Calculated properties

crystal & space group & system & theory & result & experimental value \\
\hline
Au & Fm-3m & -0.8% uniaxial strain along [001] & EAM (force field) & mean atomic volume 16.8 Å3/atom & unstrained Au (Fm-3m): volume = 16.96 Å³/atom (diffraction) \\
GeSi7 & P-43m & - & GFN1-xTB (tight binding) & mean atomic volume 22.3 Å3/atom & - \\
ordered Sn$_{0.5}$Ge$_{0.5}$O$_2$ & P2$_1$/c & -1% (001) biaxial strain & HSE06@PBE & calculated minimum direct band gap 2.966 eV & - \\
niobium oxide diiodide (NbOI$_2$) & C2 & uniaxial [001] strain of -2% & PBE+D3(BJ) & strain energy 3.022 meV per atom; uniaxial stress σ (positive in tension) -1.824 GPa & - \\